SnSiO4 (P-421m), neutral Sn vacancy, 24-atom cell, from the pure elements by PBEsol+D3 (remark: doubtful: it includes the strain energy of another functional's geometry) -> E_f 9.85 eV
LaYP2O8 (I-4m2, #119), neutral missing P atom (site 2 of 2), supercell of 36 atoms by r²SCAN -> average outward breathing displacement of the defect's nearest neighbours -0.160 Å, largest host-atom relaxation distance 0.399 Å
HfTiO4 (hafnium titanate) (P-42_1m, #113), (1 0 0) slab, 9.4 Å thick by GGA-PBEsol -> mean nearest-neighbor separation 1.888 Å, distance between the top and bottom atomic planes of the slab 9.109 Å, minimum atomic pair distance r_min 1.805 Å
B2 MoW (Pm-3m, #221) by GGA-PBEsol -> V/N 15.5 Å³ per atom
LaPd2Sb2 (P4/nmm), (100) surface, 9.3 Å film by r²SCAN -> density of states within about 0.2 eV of the Fermi energy 0.515 states/eV per atom
TlInBi2 (Pmma), Mg substituting for In, 12.5% Mg by GGA-PBE (remark: doubtful: the cells may differ in a second way, such as a distortion that only some of them made, so their differences needn't come from the stated change) -> density of states within about 0.4 eV of the Fermi energy 0.460 states/eV per atom
LiHg3 (P6_3/mmc, #194), neutral missing Li atom, biaxially strained by +1.2% in the (0001) plane, cell of 24 atoms by GGA-PBEsol -> density of states within about 0.4 eV of the Fermi energy 0.297 states/eV per atom
orthorhombic ZnSiN2 (Pna21), (100) surface, 5.2 Å film by HSE06@PBE -> ionization energy 6.44 eV
Pb2SeTe (P-1), As substituting for Se, 1 in 8 by r2SCAN+rVV10 -> calculated maximum gap around the Fermi energy 0.733 eV, calculated ε(lowest unoccupied) − ε(highest occupied) 0.000 eV [experiment: undoped PbSe0.5Te0.5 (alloy, Fm-3m): band gap = 0.3 eV (300 K, optical gap)]
InAlAsSb (R3m), (11-20) surface, 6.6 Å film by HSE -> ionization energy 5.35 eV
Ta3Ge2Si4 (C2, #5), (0 0 1) slab, 13.3 Å thick by GGA-PBE -> mean nearest-neighbor separation 2.601 Å, distance between the top and bottom atomic planes of the slab 11.67 Å, minimum atomic pair distance r_min 2.523 Å
HfSnGeSi3N8 (Pm) by GGA-PBE -> density 5.185 g/cm³, mean nearest-neighbor separation 1.802 Å, a-axis lattice constant 8.117 Å, b-axis length 3.107 Å, unit cell dimension c 8.131 Å, β (conventional cell) 117.9 °
SrCu2O3 (Cmmm, #65), neutral missing Sr atom, supercell of 36 atoms by GGA-PBEsol -> density of states within about 0.4 eV of the Fermi energy 0.310 states/eV per atom
PbSiGe2 (Pmn2_1, #31) by r²SCAN -> density of states within about 0.2 eV of the Fermi energy 0.090 states/eV per atom
Ni4MnCu3 (I4/mmm, #139), Pd substituting for Cu (next to 4 Cu and 8 Ni), x_Pd = 8.33% by GGA-PBE -> a-axis lattice constant 5.145 Å, unit cell dimension c 7.047 Å, average nearest-neighbor distance at the 12-coordinate dopant site 2.579 Å, per-atom volume change ΔV/V0 1.151 %
rhombohedral antimony, (0001) slab, 7.3 Å thick by PW91 -> density of states within about 0.2 eV of the Fermi energy 0.095 states/eV per atom